Benchmark for V2O3 (Ia-3)

Lattice constant a: calculated: r2SCAN meta-GGA 9.356 Å; DFT (PBE) 9.409 Å; DFT (PBEsol) 9.284 Å | lab: 9.396 Å (298 K, powder X-ray diffraction); 9.382 Å (cubic bixbyite, 4 K, neutron powder diffraction); 9.394 Å (cubic bixbyite, 298 K, X-ray powder diffraction)